Computed values

K3VO4·2H2O in I-42d, No. 122
functional: DFT-HSE06
calculated VBM–CBM gap: 5.54 eV

Gd2Pt8P in Amm2, No. 38
functional: DFT-r2SCAN
calculated VBM–CBM gap: 0.00 eV

ZnBe2O3 in Cmc21, No. 36
functional: GW (G0W0@r²SCAN)
calculated VBM–CBM gap: 6.74 eV

Pb(IO3)2 in P-3
functional: DFT-HSE06
calculated VBM–CBM gap: 4.34 eV

SrAu in Cmcm, No. 63
functional: DFT-PBE
calculated VBM–CBM gap: 0.00 eV

KPrO2 in R-3m, No. 166
functional: DFT-r2SCAN
remark: 4f levels left out
calculated VBM–CBM gap: 4.10 eV

MgO in Fm-3m
functional: DFT-HSE06
calculated VBM–CBM gap: 6.54 eV
experimental value: band gap = 7.5 eV (rocksalt, approximate value)

InHf2SbO8 in C2/c, No. 15
functional: DFT-HSE06
calculated VBM–CBM gap: 5.12 eV

KLiZnO2 in C2/m, No. 12
functional: DFT-r2SCAN
calculated VBM–CBM gap: 2.87 eV

Y2CF2 in P-3m1, No. 164
functional: an optimally tuned hybrid with spin-orbit coupling
calculated VBM–CBM gap: 2.10 eV

alpha′-Ga2S3 in Cc, No. 9
functional: DFT-HSE06
calculated VBM–CBM gap: 2.98 eV
experimental value: band gap = 3.4 eV

SnGeS2 in P2/m, No. 10
functional: DFT-HSE06
calculated VBM–CBM gap: 0.68 eV

NaLi2YH6 in Fm-3m, No. 225
functional: DFT-PBE
calculated VBM–CBM gap: 1.11 eV

SrAgAs in P4/nmm, No. 129
functional: r²SCAN+rVV10
calculated VBM–CBM gap: 0.16 eV

Zn2SiSe4 in I-4, No. 82
functional: DFT-HSE06
calculated VBM–CBM gap: 2.82 eV

D03 NdMg3
functional: DFT-r2SCAN
remark: 4f levels left out
calculated VBM–CBM gap: 0.00 eV

B4O5S in P1, No. 1
functional: DD-r²SCANH
calculated VBM–CBM gap: 8.08 eV

SnTe3O8 in Ia-3, No. 206
functional: DFT-HSE06
calculated VBM–CBM gap: 4.65 eV

layered perovskite NaYTiO4 in P-421m, No. 113
functional: an optimally tuned hybrid with spin-orbit coupling
calculated VBM–CBM gap: 5.05 eV

K3TlI4 in Pm-3m, No. 221
functional: r²SCAN+rVV10
calculated VBM–CBM gap: 3.00 eV

SbB3O6 in C2, No. 5
functional: DFT-HSE06
calculated VBM–CBM gap: 5.32 eV

TlSe-type InGaSe2
functional: DFT-HSE06
calculated VBM–CBM gap: 0.11 eV

vacancy-ordered double perovskite Cs2SnBr6 in Fm-3m, No. 225
functional: r²SCAN+rVV10
calculated VBM–CBM gap: 1.66 eV

parkerite (Ni3Bi2S2)
functional: DFT-r2SCAN
calculated VBM–CBM gap: 0.00 eV
experimental value: band gap = 0 eV (a metal, no gap)